| Crystal | Space group | Case | Theory | Remark | Volume [Å³ per atom] | lab value |
|---|---|---|---|---|---|---|
| Ge3C | P21/m | - | r2SCAN | - | 17.5 | - |
| TiC | P63/mmc | +2% biaxial strain in the (10-10) plane | PBEsol | - | 12.0 | unstrained TiC (Fm-3m): volume 10.13 Å³/atom (diffraction) |
| Bi2STe2 | Cm | - | rev-vdW-DF2 | - | 31.7 | Bi2STe2 (R-3m): volume 32.29 Å³/atom (diffraction) |
| Ti2Ge | Fd-3m | - | LDA | - | 16.9 | - |
| HfV3O8 | Pm | - | r2SCAN | - | 16.5 | - |
| LaNbO4 | I41/a | -1.5% biaxial strain in the (001) plane | PBEsol | - | 13.6 | unstrained LaNbO4 (C2/c): volume 13.95 Å³/atom (diffraction) |
| alpha-PbO | P4/nmm | - | rVV10 | - | 20.6 | volume 19.64 Å³/atom (2 K, diffraction) |
| clinocervantite (SbO2) | - | - | PBEsol | - | 12.8 | volume 12.66 Å³/atom (diffraction) |
| W3MoO12 | Pmm2 | -1.5% uniaxial strain along [001] | PET-OMat-S (machine-learned potential) | - | 14.2 | - |
| Sr2MgB2O6 | C2/m | - | MACE-MPA-0 (machine-learned potential) | - | 11.8 | volume 11.35 Å³/atom (113 K, diffraction) |
| TaSbO5 | P2/m | +1.6% biaxial strain in the (001) plane | MACE-MPA-0 (machine-learned potential) | - | 14.5 | - |
| PbSrSn2O6 | I-42m | - | MACE-MPA-0 (machine-learned potential) | - | 13.8 | - |
| MnFe2Ni9 | P4/mmm | -0.8% biaxial strain in the (001) plane | PBEsol | - | 10.6 | - |
| AgAlSSe | R3m | +3% biaxial strain in the (0001) plane | PBE | - | 25.0 | - |
| cubic BaTiO3 | - | - | optB88-vdW | - | 13.1 | volume 13.61 Å³/atom (diffraction) |
| ordered Mg0.25Cd0.25Zn0.5S | Cm | - | MACE-MPA-0 (machine-learned potential) | - | 22.4 | - |
| MoGeC2 | P3m1 | +1.5% uniaxial strain along [0001] | PET-MAD-S 1.6 (machine-learned potential) | - | 12.5 | - |
| W2PtAl5 | P4/mmm | - | PBEsol | - | 15.0 | - |
| ordered In0.125Ga0.625Al0.25N | Cm | - | PET-MAD-S 1.6 (machine-learned potential) | - | 11.6 | - |
| MnAlO3 | P-1 | - | MACE-MPA-0 (machine-learned potential) | - | 9.9 | - |
| ordered Mg0.5Hg0.5Cl2 | P-4m2 | at 1 GPa | PET-OMat-S+D3(BJ) (machine-learned potential) | - | 24.0 | - |
| LuTaO4 | P2/c | +1.5% uniaxial strain along [100] | MACE-MPA-0 (machine-learned potential) | doubtful: this method may have relaxed the cell to another structure than the given one | 12.6 | unstrained LuTaO4 (P2/c): volume 11.92 Å³/atom (diffraction) |
| C | R-3 | - | AM05 | - | 5.5 | C (Fd-3m): volume 5.67 Å³/atom (313 K, diffraction) |
| Al2Pb | P-3m1 | - | r2SCAN | - | 22.2 | - |